Simulation summary

1. BaCoFeAs$_2$ (I$\bar{4}$m2), +1% (001) biaxial strain: PBE electronic density of states near the Fermi level (within about 0.2 eV) 0.589 states/eV per atom, energy difference ΔE with respect to the unstrained lattice 1.596 meV atom⁻¹, ⟨σ$_∥$⟩ (tension positive) 1.414 GPa
2. In$_2$GaAl$_3$N$_6$ (Cm), uniaxial strain ∥ [100]: +2.4%, transverse dimensions constant: PBEsol electron effective mass m* 0.18 m_e
3. GeIn2STe3 (R3m): rev-vdW-DF2 theoretical density 6.122 g cm⁻³, mean nearest-neighbour distance 2.829 Å, unit cell dimension a 4.133 Å, c 39.44 Å, mean distance between the indium site and the 6 closest atoms 2.940 Å
4. Ag$_6$BiSbSe$_6$ (R3), shear strain of +4.5% between the [11$\bar{2}$0] and [1$\bar{1}$00] directions: TPSS electron effective mass m* 0.45 m_e
5. TaSbO$_5$ (Cmmm): r²SCAN+rVV10 electron effective mass m* 0.39 m_e
6. ordered Cd$_{0.75}$Zn$_{0.25}$Se (Pm): LDA average volume per atom 26.0 Å^3/atom
7. Sr$_2$HfPbO$_6$ (P4/m): r2SCAN directionally averaged hole effective mass (harmonic mean) 1.349 m_e
8. Ca$_5$ZnO$_6$ (P$\bar{6}$m2): r2SCAN directionally averaged hole effective mass (harmonic mean) 3.552 m_e
9. VW$_3$Ge$_4$Si$_4$ (Imm2): PBEsol electronic density of states near the Fermi level (within about 0.4 eV) 0.278 states/eV per atom
10. Ba$_2$TiRuO$_6$ (P4/mmm): rSCAN (remark: doubtful) net spin moment 0.20 Bohr magnetons per atom
11. Ga$_3$AlIn$_2$N$_6$ (P31m), under uniaxial strain of +1.5% in the [1$\bar{1}$00] direction: PBEsol calculated direct gap E$_g$,dir 1.165 eV
12. Cs3BrI2 (I4/mmm): SevenNet-l3i5 (machine-learned potential) E$_f$ -1.73 eV atom⁻¹
13. ordered Sn$_{0.5}$Si$_{0.125}$Ge$_{0.375}$ (P3m1), +3% (0001) biaxial strain: PBEsol relative change in the (0001) interplanar spacing -1.429 %
14. A-type lanthanum(III) oxide, uniaxial strain ∥ [1$\bar{1}$00]: +1.5%, transverse dimensions constant: MACE-MPA-0 (machine-learned potential) (remark: without LO-TO splitting) highest phonon wavenumber at q = 0 (without LO–TO splitting) 403 cm⁻¹; vs measured: unstrained La2O3 (P-3m1): highest zone-centre phonon 408 cm⁻¹ (single crystal, Raman spectroscopy)
15. marcasite iron disulphide (Pnnm), under uniaxial strain of +0.8% in the [001] direction: PBE energy difference ΔE with respect to the unstrained lattice 0.715 meV atom⁻¹, uniaxial normal stress (compression negative) 2.117 GPa
16. Ag$_2$SeP (R$\bar{3}$m): PBE E$_f$ 0.20 eV atom⁻¹
17. LaRh$_2$InBi (I4mm): MACE-MPA-0 (machine-learned potential) average volume per atom 23.5 Å^3/atom
18. Mn4Zr3Si6 (I4/mmm): PBE net spin moment 0.59 Bohr magnetons per atom
19. BeZnSeTe (P3m1): PET-OMat-S (machine-learned potential) K$_0$ 55 GPa
20. CdI2-type magnesium diiodide, +0.8% (0001) biaxial strain: rVV10 average volume per atom 35.0 Å^3/atom; vs measured: unstrained MgI2 (P-3m1): volume 34.18 Å³/atom (150 K, diffraction)
21. In$_5$Bi (R$\bar{3}$m): PET-OMat-S (machine-learned potential) (remark: doubtful: it relaxed to a cell whose proportions differ from the given one's by over 8%) K$_0$ 31 GPa
22. W$_5$Mo$_2$ (Fmmm), under uniaxial strain of +3.6% in the [010] direction: PBEsol average volume per atom 15.8 Å^3/atom
23. TiSiN$_2$O (Cc), -1.2% (010) biaxial strain: PBEsol average volume per atom 14.0 Å^3/atom
24. BaSrCl4 (P4/mmm): HSE06@PBE calculated band gap 6.46 eV
25. PbHgTe2 (R3m): r²SCAN+D3(BJ) (remark: doubtful: it includes the strain energy of another functional's geometry) E$_f$ -0.16 eV atom⁻¹
26. scandium orthotantalate (P2$_1$): PBEsol average volume per atom 10.8 Å^3/atom
27. ordered Sn$_{0.25}$Ge$_{0.75}$ (P$\bar{3}$m1), -0.8% (0001) biaxial strain: GFN1-xTB (tight binding) average volume per atom 26.0 Å^3/atom
28. sodium nickelate (P2$_1$/c), +2% (001) biaxial strain: PBEsol average volume per atom 10.0 Å^3/atom; vs measured: unstrained NaNiO2 (C2/m): volume 9.98 Å³/atom (diffraction)
29. RbPdNiF5 (Imma): r2SCAN max. atomic spin moment m$_s$ 1.740 μ_B
30. NbW$_3$Mo$_2$ (Amm2), under uniaxial strain of +0.75% in the [010] direction: r2SCAN distance from molybdenum to the furthest atom in its first coordination sphere 2.775 Å, strain averaged over the two transverse directions -0.216 %
31. FePdB$_2$ (Amm2): PET-OMat-S (machine-learned potential) E$_f$ -0.08 eV atom⁻¹
32. PSN (P4/mmm): mBJ calculated band gap 1.89 eV; vs measured: Pb2ScNbO6 (alloy, Pm-3m): band gap 3.2 eV (optical absorption edge)